Simulation summary

Q: What does PBEsol give for Ba4AlGa3Si4H4 (space group P3m1)?
A: The directional harmonic mean hole mass ⟨1/mh*⟩⁻¹ is 0.461 m_0.

Q: What does PBEsol give for NdPt3 (space group Pm-3m)?
A: The cell parameter a is 4.104 angstrom, the ρ is 17.52 g/cc and the mean distance to the closest neighbouring atom is 2.902 angstrom.
Experiment gives it a = 4.059 Å (ordered Cu3Au type).

Task: estimate the PBEsol result for In5AlN6 (space group Cm) (under 10 GPa pressure).
Answer: longest N bond length in the first coordination shell 2.167 angstrom and volume change -5.887 %

Task: estimate the MACE-MPA-0 (machine-learned potential) result for cristobalite-type AlPO4 (space group I-4).
Answer: mean atomic volume 16.4 Å³ per atom
As measured, AlPO4 (P3121) has a volume of 12.89 Å³/atom (diffraction).

Task: estimate the PBEsol result for PbAsO3 (space group Fm-3m) (remark: without LO-TO splitting).
Answer: highest optical phonon frequency at Γ 600 cm⁻¹

Task: estimate the PET-OMat-S (machine-learned potential) result for Ti2ZrMoSi4 (space group Pm).
Answer: E_f -0.66 eV/atom

Q: What does PET-OMAD-S (machine-learned potential) give for In2PAs (space group P-4m2) (-1% biaxial strain in the (110) plane)?
A: The wavenumber of the lowest-lying optical phonon at the Brillouin zone centre (negative if imaginary) is 56.43 cm⁻¹.

Q: What does MACE-MPA-0+D3(BJ) (machine-learned potential) give for ScBiO2S (space group I4mm) (remark: without LO-TO splitting)?
A: The highest optical phonon frequency at Γ is 535 cm⁻¹.

Task: estimate the PBE+D4 result for RbLi2Sb (space group Fm-3m).
Answer: E_f -0.38 eV/atom

Task: estimate the HSE06 result for InN (space group F-43m).
Answer: calculated minimum direct energy gap 0.473 eV
In experiments on InN (F-43m), the band gap is 0.61 eV (zincblende, direct).

Task: estimate the r2SCAN+rVV10 result for CoF2 (space group P42/mnm) (-1.6% biaxial strain in the (001) plane).
Answer: maximum local spin moment 2.596 μB, total energy per atom referenced to zero strain 2.894 meV/atom and average in-plane normal stress (+ tensile, − compressive) -2.603 GPa
Experimentally, unstrained CoF2 (P42/mnm) has an ordered moment of 2.57 μB (for Co, at a low temperature).

Q: What does rev-vdW-DF2 give for Si2CGe (space group Pm)?
A: The D(E) averaged from about 0.2 eV below to about 0.2 eV above EF is 0.164 states/eV per atom.

Q: What does r²SCAN give for SiC (space group I-4m2)?
A: The mean atomic volume is 10.7 Å³ per atom.
Measurements on SiC (R3m) find a volume of 10.33 Å³/atom (diffraction).

Q: What does PBE+D3 give for SiO2 (space group Cc) (-1.5% uniaxial strain along [100])?
A: The average electron effective mass is 0.81 m_0.
In experiments on SiO2 (amorphous), the electron mass is 0.5 m_e (film, tunnelling effective mass, thermally grown thin oxide, Fowler-Nordheim tunnelling).

Q: What does PBEsol give for BaCa3O4 (space group C2/m) (biaxially strained by -1.5% in the (010) plane)?
A: The total energy per atom referenced to zero strain is 4.271 meV/atom and the average in-plane normal stress (+ tensile, − compressive) is -2.924 GPa.

Q: What does LDA give for ZrI4 (space group P-43m) (+2% biaxial strain parallel to (001), zero out-of-plane strain) (remark: doubtful)?
A: The average electron effective mass is 1.67 m_0.

Q: What does PBEsol give for BaCaNb2O6 (space group P4/mmm) (biaxially strained by -0.75% in the (110) plane)?
A: The cell parameter a is 4.032 angstrom, the lattice parameter c is 7.995 angstrom, the ρ is 5.868 g/cc, the mean distance to the closest neighbouring atom is 2.158 angstrom, the distance from calcium to the closest atom in its first coordination shell is 2.777 angstrom and the longest Ca bond length in the first coordination shell is 2.872 angstrom.

Q: What does PBEsol give for pyrochlore Cd2Sb2O7 (+3% strain along the [001] axis, no transverse cell relaxation)?
A: The calculated minimum direct energy gap is 0.472 eV.

Task: estimate the PBEsol result for InGa2PAs2 (space group Imm2) (biaxially strained by -2% in the (001) plane).
Answer: directional harmonic mean hole mass ⟨1/mh*⟩⁻¹ 0.070 m_0, total energy per atom referenced to zero strain 6.604 meV/atom and average in-plane normal stress (+ tensile, − compressive) -2.239 GPa

Task: estimate the PET-MAD-S 1.6 (machine-learned potential) result for ReMoO6 (space group P2_1/m).
Answer: wavenumber of the lowest-lying optical phonon at the Brillouin zone centre (negative if imaginary) -45.59 cm⁻¹

Q: What does PBE give for Li2Be2CS (space group P4mm)?
A: The mean atomic volume is 10.3 Å³ per atom.

Task: estimate the revTPSS result for Mo4SSe5Te2 (space group Pm) (-2.25% uniaxial strain along [010]).
Answer: calculated minimum direct energy gap 0.962 eV

Task: estimate the PET-OMat-S (machine-learned potential) result for AlAsO4 (space group I-4).
Answer: mean atomic volume 17.0 Å³ per atom
In the lab, AlAsO4 (P3121) shows a volume of 13.63 Å³/atom (293 K, diffraction).

Q: What does Stillinger-Weber (force field) give for Hg2SeTe (space group P3m1) (remark: without LO-TO splitting)?
A: The highest optical phonon frequency at Γ is 206 cm⁻¹.

Q: What does PBE give for zinc-blende InSb (space group F-43m) (+2% biaxial strain in the (001) plane)?
A: The mean atomic volume is 37.5 Å³ per atom.
Measurements on unstrained InSb (F-43m) find a volume of 33.85 Å³/atom (diffraction).

Q: What does PBEsol give for TiTaNb2Ir8 (space group R3m)?
A: The mean atomic volume is 15.8 Å³ per atom.

Q: What does revPBE give for Cu2CdSnO4 (space group C2/m) (-3.6% biaxial strain parallel to (100), zero out-of-plane strain)?
A: The calculated minimum direct energy gap is 0.669 eV.

Q: What does PBE give for TiPdAgIn (space group F-43m)?
A: The mean atomic volume is 17.6 Å³ per atom.

Q: What does PET-MAD-S 1.6+D3(BJ) (machine-learned potential) give for Bi3InS3Se3 (space group R3m) (biaxially strained by -2% in the (001) plane)?
A: The mean atomic volume is 25.8 Å³ per atom.

Task: estimate the PBEsol result for SnSiGe2 (space group P3m1) (P3m1 ordering, 25% unlike pairs).
Answer: ρ 4.866 g/cc and mean distance to the closest neighbouring atom 2.472 angstrom

Task: estimate the PBE result for YNiGa3Ge (space group I4mm).
Answer: total magnetic moment per atom 0.00 μ_B/atom

Q: What does PBEsol give for IrPdNi2Si2Ge2 (space group Pm)?
A: The cell parameter a is 5.327 angstrom, the unit-cell edge length b is 3.457 angstrom, the lattice parameter c is 5.989 angstrom, the ρ is 9.294 g/cc, the mean distance to the closest neighbouring atom is 2.349 angstrom and the lattice angle β of the conventional cell is 90.15 °.